DFT results

CuCd2GaS4 (Cm); r²SCAN; lattice constant a 14.67 Å; lattice constant b 3.923 Å; lattice constant c 6.801 Å; density 4.617 g/cm³; mean distance to the nearest neighbour 2.348 Å; β of the conventional cell 116.6 °
rutile titania, La atom occupying a Ti lattice site (La_{Ti}), x_La = 6.25%; r²SCAN; lattice constant a 4.647 Å; lattice constant c 3.018 Å; mean distance from the doped site to its 6 nearest neighbours 2.315 Å; change in volume per atom 4.418 %
Ta4FeCu (P4/mcc), Cr atom occupying a Fe lattice site (Cr_{Fe}), 1 in every 4 substituted; r²SCAN; lattice constant a 6.238 Å; lattice constant c 4.922 Å; mean distance from the doped site to its 10 nearest neighbours 2.595 Å; change in volume per atom 0.911 %
YScIn2N4 (C2/m), Ge atom occupying an In lattice site (Ge_{In}) (site 2 of 2), x_Ge = 12.5%; r²SCAN; lattice constant a 21.52 Å; lattice constant b 3.299 Å; lattice constant c 5.747 Å; mean distance from the doped site to its 6 nearest neighbours 2.205 Å; change in volume per atom -1.173 %
L12 CrPd3, Co atom occupying a Cr lattice site (Co_{Cr}), 1 in every 8 substituted; PBEsol; lattice constant a 3.839 Å; mean distance from the doped site to its 12 nearest neighbours 2.709 Å; change in volume per atom -0.401 %
InGa2Al3As6 (R3), Se atom occupying an As lattice site (Se_{As}) (site 2 of 4), 1 in every 24 substituted; r²SCAN; lattice constant a 7.032 Å; lattice constant c 20.02 Å; mean distance from the doped site to its 4 nearest neighbours 2.602 Å; change in volume per atom 0.616 %
Sc2C3N6 (R-3c), Ti atom occupying a Sc lattice site (Ti_{Sc}), 1 in every 8 substituted; r²SCAN; lattice constant a 5.918 Å; lattice constant c 28.94 Å; change in volume per atom -1.425 %
BaRh2Si9 (P-1); r²SCAN; lattice constant a 6.234 Å; lattice constant b 6.254 Å; lattice constant c 11.12 Å
Sn4AsSeS2 (P2/m); r²SCAN; lattice constant a 7.117 Å; lattice constant b 4.133 Å; lattice constant c 7.168 Å
Mg2Sc2Ti (Fmmm); r²SCAN; lattice constant a 4.520 Å; lattice constant b 4.524 Å; lattice constant c 21.57 Å; density 2.806 g/cm³; mean distance to the nearest neighbour 3.055 Å; mean distance from Ti to its 12 nearest neighbours 3.084 Å
Zr3S4Se2 (P-3m1); r²SCAN+D3(BJ); lattice constant a 3.708 Å; lattice constant c 17.88 Å
Ba2OTe (P4/nmm); r²SCAN; lattice constant a 5.070 Å; lattice constant c 10.06 Å; vs lab value: a = 5.034, c = 9.944 Å (200 K, diffraction)
LaIrSn (P31m), In atom occupying a Sn lattice site (In_{Sn}), 1 in every 9 substituted; r²SCAN; lattice constant a 7.508 Å; lattice constant c 4.258 Å; mean distance from the doped site to its 12 nearest neighbours 3.198 Å; change in volume per atom 0.126 %
PdTe2 (P-3m1), Ir substituting for Pd, 11.1% Ir; r²SCAN; lattice constant a 4.064 Å; lattice constant c 5.246 Å; mean distance from the doped site to its 6 nearest neighbours 2.661 Å; change in volume per atom -0.286 %
PtSSe (P-3m1), In atom occupying a Pt lattice site (In_{Pt}), 1 in every 8 substituted; r²SCAN+D3(BJ); lattice constant a 3.671 Å; lattice constant c 10.16 Å; mean distance from the doped site to its 6 nearest neighbours 2.631 Å; change in volume per atom -0.483 %
ordered Hf0.125Zr0.25Ti0.625N (R3m), O atom occupying a N lattice site (O_{N}) (site 6 of 8), x_O = 4.17%; r²SCAN; lattice constant a 3.092 Å; lattice constant c 60.47 Å; mean distance from the doped site to its 6 nearest neighbours 2.299 Å; change in volume per atom 0.165 %